C4H6O4Zn (P21/c): calculated and measured properties

Volume
- calculated, r²SCAN+rVV10: 9.93 Å³/atom
- measured: 11.04 Å³/atom (293 K, diffraction)